Simulation summary

* tetragonal Ti3Ir2Pt (space group P4/mmm), -2.4% (001) biaxial strain: HSE (remark: without LO-TO splitting) highest-frequency Γ mode without LO–TO splitting 308 cm^-1
* wurtzite CdS (space group P63mc), -2% uniaxial strain along [0001]: AM05 (remark: without LO-TO splitting) highest-frequency Γ mode without LO–TO splitting 295 cm^-1; vs observed: CdS (F-43m): highest zone-centre phonon 246 cm⁻¹ (film, 4.1 nm, 100 K, in situ resonant Raman)
* AgCd2AlTe4 (space group I-42m), at 1.5 GPa: GGA-PBEsol (remark: without LO-TO splitting) highest-frequency Γ mode without LO–TO splitting 312 cm^-1
* monoclinic CdHgSe2 (space group Cm), -1.5% (001) biaxial strain: r²SCAN (remark: without LO-TO splitting) highest-frequency Γ mode without LO–TO splitting 185 cm^-1
* Hf2RhPt3 (space group P4mm), on the lattice of Hf2RhAu3: MACE-MPA-0 (machine-learned potential) (remark: without LO-TO splitting) highest-frequency Γ mode without LO–TO splitting 137 cm^-1
* cubic NiRu (space group Pm-3m), keeping the NiMn lattice: HISS (remark: doubtful; without LO-TO splitting) highest-frequency Γ mode without LO–TO splitting 278 cm^-1
* orthorhombic Ba2Cd2Au4ZnHg (space group C222): r²SCAN (remark: without LO-TO splitting) highest-frequency Γ mode without LO–TO splitting 140 cm^-1
* tetragonal MnCo2Pd (space group P4mm): PET-OMat-S (machine-learned potential) (remark: without LO-TO splitting) highest-frequency Γ mode without LO–TO splitting 252 cm^-1
* Ba3Fe2S6 (space group I4/mmm): PET-OMat-S (machine-learned potential) (remark: not the ground state; without LO-TO splitting) highest-frequency Γ mode without LO–TO splitting 345 cm^-1
* cubic TiV2 (space group Fd-3m): GGA-PBEsol (remark: without LO-TO splitting) highest-frequency Γ mode without LO–TO splitting 331 cm^-1
* CuGeF6 (space group P-1): GGA-PBEsol (remark: without LO-TO splitting) highest-frequency Γ mode without LO–TO splitting 638 cm^-1
* rhombohedral RbK2LaBr6 (space group R3), -0.5% (0001) biaxial strain: GGA-PBEsol (remark: without LO-TO splitting) highest-frequency Γ mode without LO–TO splitting 162 cm^-1
* monoclinic Sr6S5Se (space group C2/m): MACE-MPA-0 (machine-learned potential) (remark: without LO-TO splitting) highest-frequency Γ mode without LO–TO splitting 220 cm^-1
* tetragonal RhCu2In (space group P4/mmm): SevenNet-l3i5 (machine-learned potential) (remark: without LO-TO splitting) highest-frequency Γ mode without LO–TO splitting 197 cm^-1
* ilmenite-type MnGeO3 (space group R-3): rigid-ion Morse (force field) (remark: without LO-TO splitting) highest-frequency Γ mode without LO–TO splitting 851 cm^-1
* InSi3C3N (space group Pm): GGA-PBEsol (remark: without LO-TO splitting) highest-frequency Γ mode without LO–TO splitting 840 cm^-1
* orthorhombic Cu2Si (space group Immm): PET-OMat-S (machine-learned potential) (remark: without LO-TO splitting) highest-frequency Γ mode without LO–TO splitting 272 cm^-1
* Pb2Sn2SSe3 (space group Pmm2): WC (remark: without LO-TO splitting) highest-frequency Γ mode without LO–TO splitting 182 cm^-1
* InGa3PSb2As (space group Pmm2): HSE (remark: without LO-TO splitting) highest-frequency Γ mode without LO–TO splitting 318 cm^-1
* tetragonal KGeO3 (space group P4mm): SevenNet-0 (machine-learned potential) (remark: without LO-TO splitting) highest-frequency Γ mode without LO–TO splitting 677 cm^-1
* tetragonal TaPt6Sn (space group P4/mmm): HISS (remark: without LO-TO splitting) highest-frequency Γ mode without LO–TO splitting 182 cm^-1
* orthorhombic In2S2Se (space group Imm2): GGA-PBEsol (remark: without LO-TO splitting) highest-frequency Γ mode without LO–TO splitting 293 cm^-1
* monoclinic ZnInCd3 (space group Cm), keeping the ZnInGa3 lattice: HSE (remark: without LO-TO splitting) highest-frequency Γ mode without LO–TO splitting 271 cm^-1
* tetragonal Ru2Ge3 (space group P-4c2), P = 12 GPa: PET-MAD-S 1.6 (machine-learned potential) (remark: without LO-TO splitting) highest-frequency Γ mode without LO–TO splitting 349 cm^-1